Simulation summary

AlGa2P3O12 (space group C2) | DFT (PBE) | formation energy -2.30 eV per atom
Zr$_{2}$Ti$_{2}$NbN$_{5}$ (space group Immm) | PET-OMAD-S (machine-learned potential) | formation energy -1.77 eV per atom
ordered PtGe$_{0.5}$Si$_{0.5}$ (space group P2$_{1}$/m) | DFT (PBE) | formation energy -0.57 eV per atom
InGa3Se4 (space group Cm), sheet, 1 layer | PET-OMat-S+D3(BJ) (machine-learned potential) | formation energy -0.47 eV per atom
ZrNb$_{3}$C$_{4}$ (space group R$\bar{3}$m) | DFT (PBE) (remark: doubtful: it includes the strain energy of another functional's geometry) | formation energy -0.70 eV per atom
Ti$_{4}$CN (space group I$\bar{4}$m2) | MACE-MPA-0 (machine-learned potential) | formation energy -0.99 eV per atom
dititanium nitride (Ti$_{2}$N) (space group R$\bar{3}$m) | DFT (PBE) (remark: doubtful: it includes the strain energy of another functional's geometry) | formation energy -1.25 eV per atom [experiment: Ti2N (P42/mnm): formation enthalpy = -397.4 kJ/mol (handbook value quoted as experimental)]
ordered TiSi$_{0.5}$Ge$_{0.5}$ (space group C2/m) | rSCAN | formation energy -0.50 eV per atom
hafnium monosilicide (HfSi) (space group P6$_{3}$/mmc) | DFT (PBE) | formation energy -0.44 eV per atom [experiment: HfSi (Pnma): formation enthalpy = -34 kcal/mol (298 K, listed as formation energy)]
Zr$_{6}$C$_{2}$PN (space group R3) | optB88-vdW | formation energy -1.06 eV per atom
MnFe$_{3}$Co$_{4}$B$_{4}$ (space group Amm2) | DFT (PBE) (remark: doubtful: it includes the strain energy of another functional's geometry) | formation energy -0.28 eV per atom
BiSbTe3 (space group C2/m) | DFT (PBEsol) (remark: doubtful: it relaxed to a cell whose proportions differ from the given one's by over 8%) | formation energy -0.02 eV per atom